Simulation summary

formula  space group  experiment  functional  result
strontium lead oxide (SrPbO3)  Pm-3m  SrPbO3 (Pnma): volume = 14.54 Å³/atom (diffraction)  SevenNet-0 (machine-learned potential)  average volume per atom 16 Å3/atom
L12 GeNi3  -  -  PBEsol  average volume per atom 11 Å3/atom
silver chromium oxide (Ag2CrO4)  Cmcm  Ag2CrO4 (Pnma): volume = 13.99 Å³/atom (diffraction)  MACE-MPA-0 (machine-learned potential)  average volume per atom 15 Å3/atom
indium aluminum oxide (InAlO3)  R3  -  PBEsol  effective mass of electrons 0.29 m0